r2SCAN+SOC run on Mo3Al8 (space group C2/m), Sb(Mo) center (11-fold site), 1 in 9 finished: DOS within ~0.4 eV of EF = 0.276 states/eV per atom
HISS+SOC run on Ti2Pt2Pd(100) surface (space group P4/mbm), 3.6 Å film finished: WF = 4.37 eV
hybrid DFT (HSE06) run on ZnCd4SeSTe3 (space group Cm) finished: mass density = 5.501 g/cc, average distance from each atom to its closest neighbor = 2.636 Å, a = 23.23 Å, b-axis length = 4.396 Å, cell parameter along the c axis = 6.184 Å, angle between the a and c axes of the conventional cell = 105.3 degrees
hybrid DFT (HSE06) run on RuGeSi(001) surface (space group P4/nmm), 10.7 Å film (remark: doubtful) finished: WF = 4.68 eV
DFT (PBEsol) run on InGa2P3 (space group C2/m) finished: hole eff. mass (directional harmonic avg.) = 0.202 m_0
DFT (PBEsol) run on Ni3B (space group P1), Co(Ni) center (next to 3 B and 10 Ni), 1 in 24 (remark: doubtful: the cells may differ in a second way, such as a distortion that only some of them made, so their differences needn't come from the stated change) finished: a = 4.158 Å, b-axis length = 6.244 Å, cell parameter along the c axis = 6.241 Å, mean dopant-site bond length (CN = 13) = 2.424 Å, ΔV_atom/V_atom = 0.027 %
hybrid DFT (HSE06) run on MgZn3S4 (space group Cm), Hg(Zn) center (site 1 of 3), 1 in 12 finished: theoretical maximum gap around the Fermi energy = 3.136 eV, theoretical energy separation between the highest filled and lowest empty states = 3.136 eV [experiment: Zn0.75Mg0.25S (alloy, P63mc): band gap 3.95 eV (film, 300 K, optical transmission)]
DFT (PBEsol) run on Ta4CrMo5C4N6 (space group P3m1), close pair finished: DOS within ~0.4 eV of EF = 0.257 states/eV per atom, spin polarization ratio near the Fermi energy = 14.00 %, net magnetic moment of the simulation cell (spin only) = 0.700 Bohr magnetons, maximum site-projected spin moment = 0.858 Bohr magnetons
DFT (PBEsol) run on V3W2Mo3 (space group Immm) finished: DOS within ~0.2 eV of EF = 0.536 states/eV per atom, polycrystalline shear modulus in the Voigt-Reuss-Hill approximation = 103.5 GPa, modulus of elasticity (Hill average) = 274.4 GPa, isotropic Poisson ratio (VRH) = 0.326, longitudinal sound velocity vl (polycrystalline) = 5.875 km s⁻¹, isotropic aggregate VS = 2.988 km s⁻¹
DFT (r2SCAN) run on NaLiSeO4(100) surface (space group I-4), 7.9 Å film finished: E_vac − E_VBM = 7.87 eV
HSE12 run on BaTeI (space group Immm), (010) surface, 9.7 Å film finished: theoretical lowest direct bandgap = 2.271 eV
mBJ run on LiBa3SrBi3O12 (space group R-3m) finished: hole eff. mass (directional harmonic avg.) = 1.414 m_0
hybrid DFT (HSE06) run on Cr2Pd2C, (10-11) film, about 7 Å thick (on the ordered crystal's own axes), with Ti for the outermost Cr finished: DOS within ~0.2 eV of EF = 0.532 states/eV per atom
hybrid DFT (HSE06) run on MgZr2Sn (space group I4/mmm), Mg(Zr)⁰ center, 36-atom cell, from the pure elements (remark: doubtful: it includes the strain energy of another functional's geometry) finished: defect formation enthalpy ΔHf = 0.55 eV
DFT (r2SCAN) run on Ca4HfNb3N8 (space group R-3m), C(i)⁰ center, 32-atom cell finished: DOS within ~0.4 eV of EF = 0.219 states/eV per atom
HISS run on Ga2Al3As4Sb(010) surface (space group Imm2), 8.2 Å film finished: electron affinity = 3.93 eV